{"formula": "CdPtF6", "sg": "R-3", "xc": "DFT (PBE)", "atomic volume [Å^3/atom]": 15.2, "experiment": "volume 13.82 Å³/atom (diffraction)"}